Computed values

With Stillinger-Weber (force field), we obtain for Cd2Hg3STe4 (space group Cm) a volume of 31.8 Å³/atom.

Calculations on AuLiNi6Pt4 (space group I4/mmm) with PBEsol yield a bulk modulus of 205 GPa.

Calculations on AsGa3InSb3 (space group P3m1) with GAM yield a volume of 31.6 Å³/atom.

With PBEsol, we obtain for wurtzite TeZn (space group P63mc) (+2.25% shear strain between [0001] and [1-100]) a calculated band gap of 1.25 eV. As measured, TeZn (P63mc) has a band gap of 2.3 eV (nanostructure, micro-photoluminescence of single nanowires at room temperature).

Calculations on LaSi2SrZn2 (space group C2/m) with SOGGA yield a volume of 22.2 Å³/atom.

Calculations on TaW4 (space group I4/m) with EAM (force field) yield a volume of 16.2 Å³/atom.

Calculations on AlN3PSb3 (space group P3m1) with r²SCAN (remark: without LO-TO splitting) yield a top optical phonon of 627 cm-1.

With LDA, we obtain for AuS3SrY (space group Cmcm) (remark: doubtful: it includes the strain energy of another functional's geometry) an energy of formation of -1.70 eV/atom.

With PBEsol+U+SOC, we obtain for ZnMnF6 (space group R-3) a net moment of 0.37 μB/atom. As measured, ZnMnF6 (R-3) has a saturation moment per atom of 0.359 μB (LiSbF6 type, 4.2 K, magnetization vs 1/H).

With PBEsol, we obtain for CdCs2La2Te6Zn (space group Amm2) a volume of 38.1 Å³/atom.

With SevenNet-0 (machine-learned potential), we obtain for Cd2Mg2STe5Zn2 (space group C2) a lowest optical phonon at the zone centre (negative if imaginary) of 37.94 cm⁻¹.

With LDA, we obtain for ordered AlAs0.25Sb0.75 (space group P3m1) a bulk modulus of 59 GPa.

With PBEsol+D3(BJ), we obtain for Br3HgLi (space group C2/m) (+0.5% biaxial strain in the (001) plane) a volume of 26.3 Å³/atom.

Calculations on Au2Ge2ScY (space group P3m1) with AM05 yield a density of states within about 0.2 eV of the Fermi level of 0.257 states/eV per atom.

With PBEsol, we obtain for C2HfZr2 (space group R-3m) a bulk modulus of 153 GPa.

With r²SCAN, we obtain for delafossite AgAlO2 (space group R-3m) (+1.5% shear strain between [0001] and [11-20]) a calculated band gap of 1.85 eV. When unstrained AgAlO2 (3-layer polytype, R-3m) is measured, the band gap is 3.2 eV (powder, diffuse reflectance).

With HSE06, we obtain for AsBr2Cd4Sb (space group I-4) a lowest optical phonon at the zone centre (negative if imaginary) of 23.96 cm⁻¹.

Calculations on Cd2Se2TeZn (space group P3m1) with Stillinger-Weber (force field) yield a lowest optical phonon at the zone centre (negative if imaginary) of 57.01 cm⁻¹.

With HSE06+D3, we obtain for FIrS (space group P3m1) (at 4 GPa) (remark: without LO-TO splitting) a top optical phonon of 481 cm-1.

Calculations on CrB-type HfPt with PBEsol yield a density of 16.93 g/cm³, a mean distance to the nearest neighbour of 2.722 Å, a lattice constant a of 3.351 Å, a lattice constant b of 10.24 Å, a lattice constant c of 4.269 Å and a mean distance from the Hf site to its 9 nearest neighbours of 2.926 Å.

Calculations on ordered Mg0.2Zn0.8Se (space group I-4m2) with RS-DDH+SOC yield a calculated band gap of 2.59 eV.

With WC, we obtain for CdSeSnTe (space group R3m) an energy of formation of -0.25 eV/atom.

With optB86b-vdW, we obtain for NbO9TiW (space group P3m1) (on the lattice of NbWIrO9) a calculated band gap of 0.00 eV.

With r²SCAN, we obtain for Ag2In (space group Immm) (remark: doubtful) a mean Fermi velocity of 12.42 10⁵ m/s.

With PBEsol, we obtain for NaMgP (space group P4/nmm) a mean lattice thermal conductivity at 300 K of 2.505 W/(m K), a lattice thermal conductivity across the c axis at 300 K of 2.829 W/(m K), a lattice thermal conductivity along the c axis at 300 K of 1.855 W/(m K) and a mean lattice thermal conductivity at 300 K with a single isotope of each element of 2.534 W/(m K).

Calculations on AsBrCl2 (space group P1) (at 2 GPa) with HSE06+D3 yield a calculated band gap of 3.11 eV.

Calculations on CdGeN2 (space group R-3m) with PET-OMAD-S (machine-learned potential) yield a lowest optical phonon at the zone centre (negative if imaginary) of 40.82 cm⁻¹.

Calculations on Cu3S4Sr (space group Cmmm) with MACE-MPA-0 (machine-learned potential) yield an energy of formation of -0.55 eV/atom.

Calculations on CsF6Os (space group R-3m) with MS-B86bl yield a volume of 22.0 Å³/atom.

Calculations on FrLaO2 (space group P63/mmc) with HSE06 yield a calculated smallest direct gap of 4.132 eV.

Calculations on CoGeTa (space group P63mc) with SOGGA11 yield a volume of 15.2 Å³/atom.

Calculations on Ga2Si4O11 (space group P-1) with LDA yield a mean electron mass of 0.50 m_e.